DFT results

Measurements on MgAl2Si2 (P-3m1) find a = 4.05, c = 6.74 Å (nanostructure). PBEsol gives MgAl₂Si₂ (space group P3̄m1, No. 164) an a-axis lattice constant of 4.060 Å, a cell parameter along the c axis of 6.596 Å, a ρ of 2.371 g/cm³ and an average distance from each atom to its closest neighbor of 2.555 Å.

HSE06 gives LiSr₂AgO₄ (space group P4/mmm, No. 123) (uniaxially strained by -1.5% along [001]) an a-axis lattice constant of 5.710 Å, a cell parameter along the c axis of 3.349 Å, a ρ of 5.385 g/cm³, an average distance from each atom to its closest neighbor of 2.157 Å, a min. Li–1NN distance of 2.045 Å and a d_max from Li to its first coordination shell of 2.045 Å.

r2SCAN predicts that Fr₆H₂BrCl₃ (space group Cm, No. 8) ((100)-plane biaxial strain: -3%) has an a-axis lattice constant of 26.61 Å, a lattice parameter b of 4.794 Å, a cell parameter along the c axis of 8.308 Å, a ρ of 5.035 g/cm³, an average distance from each atom to its closest neighbor of 3.424 Å and a min. Cl–1NN distance of 3.524 Å.

r2SCAN predicts that CaPtN (space group P4₂/mmc, No. 131) has an a-axis lattice constant of 3.780 Å, a cell parameter along the c axis of 7.052 Å, a ρ of 8.211 g/cm³, an average distance from each atom to its closest neighbor of 2.122 Å, a min. N–1NN distance of 1.890 Å and a d_max from N to its first coordination shell of 1.890 Å.